Calculated properties

## SnP (tin monophosphide) [R-3m]
HSE06+D3(BJ) results
remark: doubtful
calculated band-gap energy: 0.25 eV

## YO2 [Immm], on the lattice of LaO2
HSE06 results
calculated band-gap energy: 4.67 eV

## Ti3TaZn2 [P-3m1]
PET-MAD-S 1.6 (machine-learned potential) results
lowest zone-center optical phonon frequency (negative if imaginary): 66.32 1/cm

## MgPdO3 [R-3]
HSE06 results
V/N: 10.4 A^3/atom

## AuAs [Cmcm]
PBEsol results
V/N: 21.2 A^3/atom

## Ag3Sn [Pmm2]
optB88-vdW results
calculated band-gap energy: 0.00 eV
lab value: Ag3Sn (Pmmn): band gap 0 eV (a metal, no gap)

## HfZrSi2O8 [I-4]
PBEsol results
remark: without LO-TO splitting
ω_max(Γ): 874 1/cm
lab value: HfZrSi2O8 (alloy, I41/amd): highest zone-centre phonon 1014 cm⁻¹ (Raman spectroscopy)

## Zn3Al2S5Se [R3], -1.5% biaxial strain in the (0001) plane, other dimensions held
r²SCAN results
calculated band-gap energy: 3.06 eV

## In2BAl2Sb5 [Imm2]
HSE06 results
calculated lowest direct bandgap: 0.591 eV

## Zr3C2As [P63/mmc]
HSE06 results
density of states within about 0.4 eV of the Fermi energy: 0.263 states/eV per atom

## Y2SeH4 [R-3m]
r²SCAN+D3(BJ) results
remark: without LO-TO splitting
ω_max(Γ): 1235 1/cm

## RbLi2PBr6 [R-3]
PBEsol results
V/N: 30.5 A^3/atom

## HfW2N2 [Immm]
PET-MAD-S 1.6 (machine-learned potential) results
lowest zone-center optical phonon frequency (negative if imaginary): 114.6 1/cm

## SrTiF6 (strontium hexafluorotitanate) [R-3m]
PBEsol results
εs: 20.9

## beta-calcium nitride
optB88-vdW results
V/N: 18.3 A^3/atom

## Mo3Au2 [I4/mmm]
WC results
density of states within about 0.2 eV of the Fermi energy: 0.734 states/eV per atom

## Li2ZnBr3Cl [Cm]
r²SCAN results
crystal density: 3.213 g/cc
average nearest-neighbor distance ⟨dNN⟩: 2.372 Å
unit cell dimension a: 8.272 Å
b lattice parameter: 8.146 Å
cell parameter along the c axis: 5.437 Å
conventional unit cell angle β: 90.77 deg

## InSnSb [P63mc], +2.4% uniaxial strain along [0001]
r²SCAN results
unit cell dimension a: 4.280 Å
cell parameter along the c axis: 11.44 Å
crystal density: 6.500 g/cc
average nearest-neighbor distance ⟨dNN⟩: 3.041 Å
shortest In nearest-neighbour distance: 3.142 Å
maximum first-shell In–neighbour separation r_max: 3.240 Å

## MgSe (magnesium selenide) [R3m], +1.6% uniaxial strain along [1-100]
r²SCAN results
lowest zone-center optical phonon frequency (negative if imaginary): 52.55 1/cm
orientation-averaged phonon thermal conductivity at 300 K: 20.58 W/m·K
κL (⊥ c, 300 K): 21.23 W/m·K
c-axis phonon thermal conductivity κph at T = 300 K: 19.28 W/m·K
mean phonon thermal conductivity κph at 300 K, excluding phonon-isotope scattering: 22.74 W/m·K

## Co2FeAl [Fm-3m], -3.6% uniaxial strain along [001], other dimensions held
PBEsol+SOC results
density of states within about 0.2 eV of the Fermi energy: 0.338 states/eV per atom
maximum site-projected spin moment: 2.661 μB
maximum absolute local orbital moment: 0.050 μB
lab value: CoFe0.5Al0.5 (Pm-3m): ordered moment 2.68 μB (film, 10 nm, for Fe, 300 K, XMCD sum rules)

## NiBi2 [C2/m]
HSE06 results
density of states within about 0.2 eV of the Fermi energy: 0.369 states/eV per atom

## In2Ga2NSb3 [P3m1], +2.4% shear strain between [11-20] and [0001]
r²SCAN results
density of states within about 0.2 eV of the Fermi energy: 0.143 states/eV per atom
total energy per atom referenced to zero strain: 1.118 meV atom⁻¹
shear stress τ: 0.561 GPa

## InAlBP3 [Cm]
PBEsol results
effective mass of electrons: 0.33 mₑ

## NiAl3 (nickel trialuminide) [C2/m]
vdW-DF2 results
remark: doubtful: it relaxed to a cell whose proportions differ from the given one's by over 8%
V/N: 14.9 A^3/atom